- YGe3 (Cmcm), -3% biaxial strain in the (001) plane, other dimensions held: PET-MAD-S 1.6 (machine-learned potential) E_strain 22.50 meV per atom, average in-plane stress (tensile positive) -6.293 GPa
- Ti2CdPb (Pmmm, #47), +0.75% biaxial strain in the (001) plane: PBEsol density of states within about 0.2 eV of the Fermi energy 0.830 states/eV per atom, average electron speed at the Fermi level 3.147 10⁵ m/s, E_strain 1.160 meV per atom, average in-plane stress (tensile positive) 1.410 GPa
- AgZn (R-3m): MACE-MPA-0 (machine-learned potential) V/N 16.4 Å³ per atom; vs experimental value: AgZn (Pm-3m): volume 15.72 Å³/atom (diffraction)
- NbW2MoS8 (P3m1, #156): rev-vdW-DF2 density of states within about 0.4 eV of the Fermi energy 0.206 states/eV per atom